With r²SCAN+rVV10 shifted to the HSE06 gap, we obtain for RbAgPdCl6 (space group P312, no. 149) a n_⊥c (λ = 589 nm) of 0.46 and a refractive index along the c axis at 589 nm of 1.92.
Calculations on MgNiAl (space group Pnma) with r²SCAN yield a NN Ni–Al separation of 2.40 Å and a NN Mg–Ni separation of 2.70 Å.
With r²SCAN, we obtain for VCrIr2 (space group P4/mmm, no. 123) an average Bader volume per V atom of 9.0 Å^3, an average Bader volume per Cr atom of 9.5 Å^3 and an average Bader volume per Ir atom of 18.0 Å^3.
Calculations on Sc3Cu8In (space group P3m1, no. 156) with r²SCAN yield a resistivity × MFP, worst axis of 21.5 ×10⁻¹⁶ Ω m².
With HSE, we obtain for C4H10Cu2I2N2 (space group C2/c) a calculated lowest direct bandgap of 3.83 eV, a bandgap calculated with spin–orbit coupling (SOC) of 3.73 eV and a calculated direct band gap with SOC of 3.80 eV.
With r²SCAN, we obtain for NiPd2Cu2 (space group C2/m, no. 12) an elastic shear modulus of 55.5 GPa, an E of 150 GPa, a Poisson's ratio of 0.36, a ρ of 10.3 g cm⁻³, a bulk modulus (K) of 174 GPa and a universal anisotropic index of 1.7.
With r²SCAN+U, we obtain for SrCu(CO3)2 (space group P-1, no. 2) a Cu magnetic moment of 0.74 μB.
With r²SCAN, we obtain for HfCoPt2 (space group I4/mmm, no. 139) a Re(ε) at 633 nm of 9.1 and an absorptive part ε_2 of the complex permittivity for 633 nm light of 21.
With r²SCAN, we obtain for the 193Ir Mössbauer spectrum of Hf5Fe4Ir (space group P4/mmm) an iridium isomer shift referenced to metallic iridium of 1.28 mm/s.
With r²SCAN shifted to the HSE06 gap, we obtain for Li3BaReN3 (space group R-3, no. 148) a calculated absorption edge offset above E_g of 0.12 eV, an optical absorption edge at 10 μm⁻¹ (direct transitions only) of 1.58 eV, a direct optical absorption coefficient α at λ = 589 nm of 23 per μm and an ideal solar cell efficiency η (thickness L = 0.5 μm, direct absorption) of 27.9 %.
Calculations on C10H10Cl6N2Pt (space group Ibam, no. 72) with r²SCAN+rVV10 yield an average Bader charge of N of -1.36 e, an average Bader charge of H of 0.23 e, an average Bader charge of Pt of 1.07 e, an average Bader charge of C of 0.20 e and an average Bader charge of Cl of -0.46 e.
Calculations on SrCaCu4 (space group Immm, no. 71) with r²SCAN yield an absolute value of the nuclear quadrupole coupling constant of calcium of 1.20 MHz, a highest Ca NQR frequency of 0.257 MHz, an EFG V_zz (Cu) of 4.16 ×10²¹ V/m², an electric field gradient asymmetry η at the copper nucleus of 0.01, an absolute value of the nuclear quadrupole coupling constant of copper of 22.1 MHz and a highest Cu NQR frequency of 11.1 MHz.
With r²SCAN+rVV10, we obtain for NiAu2(NH3)2(CN)4 (space group C2/c) an electron DOS effective mass of 1.2 mₑ, a CB effective density of states at 300 K of 3.4e+19 cm^-3, a gap to the next-higher conduction band in the same spin channel of 0.44 eV, an effective hole mass of 0.44 mₑ, an effective hole mass for density of states calculations of 2.2 mₑ and a valence-band effective DOS at 300 K of 7.9e+19 cm^-3.
With r²SCAN+U shifted to the HSE06 gap, we obtain for CoGeO3 (space group R-3) an optical absorption edge at 1 μm⁻¹ (direct transitions only) of 4.25 eV, a calculated absorption edge offset above E_g of 0.32 eV, an optical absorption edge at 10 μm⁻¹ (direct transitions only) of 5.02 eV, a direct optical absorption coefficient α at λ = 589 nm of 0.00 per μm and an ideal solar cell efficiency η (thickness L = 0.5 μm, direct absorption) of 0.0 %.
Calculations on Sr2MgAg4Zn3 (space group P-4m2, no. 115) with r²SCAN yield an elastic shear modulus of 14.5 GPa, an E of 39.9 GPa, a Poisson's ratio of 0.38, a ρ of 6.15 g cm⁻³, a bulk modulus (K) of 52.5 GPa and a universal anisotropic index of 0.99.
With r²SCAN, we obtain for Sc6Ag5Sn (space group Immm, no. 71) a Re(ε) at 633 nm of -0.58 and an absorptive part ε_2 of the complex permittivity for 633 nm light of 11.
With r²SCAN+U, we obtain for MgMn4O8 (space group R-3m, no. 166) a valence-band effective DOS at 300 K of 2.5e+20 cm^-3, an E(VB) − E(VB−1) in the spin channel of the valence-band maximum of 0.42 eV and an E_VBM − E_VBM(opposite spin) of 1.58 eV.
With r²SCAN, we obtain for YScPtCu (space group Amm2, no. 38) a 3d orbital population per Cu atom (occupied states) of 9.7 and a centre of gravity of the occupied Cu 3d states with respect to the Fermi energy of -3.34 eV.
Calculations on ZrMn11B (space group P1, no. 1) with r²SCAN yield a net spin moment of 0.00 Bohr magnetons per atom.
With r²SCAN, we obtain for Ba2VSe3F2 (space group Pnma, no. 62) a 2p orbital population per F atom (occupied states) of 5.7 and a fluorine 2p band centre (filled states only, valence band top at zero) of -4.66 eV.
With r²SCAN, we obtain for wurtzite LaN (space group P63mc, no. 186) a NN La–N separation of 2.44 Å.
In the lab, SrRuO3 (Pnma) shows a plasma energy of 3.41 eV (film, Drude-Lorentz fit to ellipsometry). With r²SCAN, we obtain for tetragonal SrRuO3 (space group I4/mcm, no. 140) an ω_p of 3.02 eV, an rms Fermi velocity ⟨v_F²⟩^(1/2) of 4.42 ×10⁵ m/s, a resistivity–mean free path product (ρλ) of 24.7 ×10⁻¹⁶ Ω m², a minimum unscreened plasma frequency of 3.00 eV, a maximum plasma energy ħω_p of 3.03 eV and a product of bulk resistivity and mean free path (ρ_0λ) along the optimal axis of 24.6 ×10⁻¹⁶ Ω m².
With r²SCAN+rVV10, we obtain for Cu2WTe4 (space group I-42m) an EFG V_zz (Cu) of -1.64 ×10²¹ V/m², an electric field gradient asymmetry η at the copper nucleus of 0.98, an absolute value of the nuclear quadrupole coupling constant of copper of 8.71 MHz, a highest Cu NQR frequency of 5.00 MHz, an EFG V_zz (W) of 0.99 ×10²¹ V/m² and an electric field gradient asymmetry η at the tungsten nucleus of 0.00.
With r²SCAN, we obtain for EuNi2As2 (space group I4/mmm, no. 139) an average Bader charge of Eu of 1.38 e, an average Bader charge of Ni of -0.04 e and an average Bader charge of As of -0.65 e.
Calculations on Rh3CuIn4 (space group I4/mmm, no. 139) with r²SCAN yield a NN Rh–In separation of 2.74 Å and a NN Cu–In separation of 2.79 Å.
With r²SCAN, we obtain for PuGeOSe2 (space group P21/m) a saturation magnetic polarisation J_s of 0.51 T and a degree of spin polarisation at the Fermi energy of 76 %.
With r²SCAN, we obtain for ScMgPt2Al2 (space group P-3m1) a resistivity × MFP, worst axis of 10.8 ×10⁻¹⁶ Ω m².
With r²SCAN, we obtain for Sr8RuIr3O16 (space group I-4, no. 82) an average Bader volume per Sr atom of 16.4 Å^3, an average Bader volume per Ru atom of 10.0 Å^3, an average Bader volume per Ir atom of 11.9 Å^3 and an average Bader volume per O atom of 13.2 Å^3.
Calculations on Hf2Nb3Ga4 (space group P21/c, no. 14) with r²SCAN yield an EFG V_zz (Hf) of 8.26 ×10²¹ V/m², an electric field gradient asymmetry η at the hafnium nucleus of 0.97, an absolute value of the nuclear quadrupole coupling constant of hafnium of 673 MHz and a highest Hf NQR frequency of 129 MHz.
With r²SCAN, we obtain for Mn4Sb3Te (space group P-6m2, no. 187) an EFG V_zz (Te) of 0.77 ×10²¹ V/m² and an electric field gradient asymmetry η at the tellurium nucleus of 0.00.
With r²SCAN, we obtain for Zr13Ti2 (space group P-1, no. 2) an E_f of 0.02 eV atom⁻¹.
With r²SCAN, we obtain for YFe2B2 (space group I4/mmm, no. 139) an E_f of -0.34 eV atom⁻¹.